formula & space group & system & method & calculated energy gap [eV] & experiment \\
\hline
TaNbV2O10 & Pm & +0.5% biaxial strain in the (100) plane & WC & 1.41 & - \\
InAg3O2 & Cmce & - & MS2 & 0.00 & - \\
CdS & P63/mmc & - & PBE0@PBE & 2.05 & CdS (P63mc): band gap 2.45 eV (298 K) \\
GeSi3O8 & C2, #5 & -0.8% biaxial strain in the (001) plane & PBEsol & 4.78 & - \\
Ga4TeSe2S & P3m1, #156 & -1.5% biaxial strain in the (0001) plane & HSE06 & 1.27 & - \\
Mo2SeTe3 & P-6m2, #187 & - & PBE0@PBE & 1.40 & - \\
LiAu2 & P-3m1, #164 & +3.6% biaxial strain in the (0001) plane & LDA & 0.00 & - \\
Ba2YGaTe5 & Cmc21, #36 & -3.6% uniaxial strain along [001], other dimensions held & HSE06@PBE & 0.85 & unstrained Ba2YGaTe5 (Cmc21): band gap 1.08 eV (powder, diffuse reflectance) \\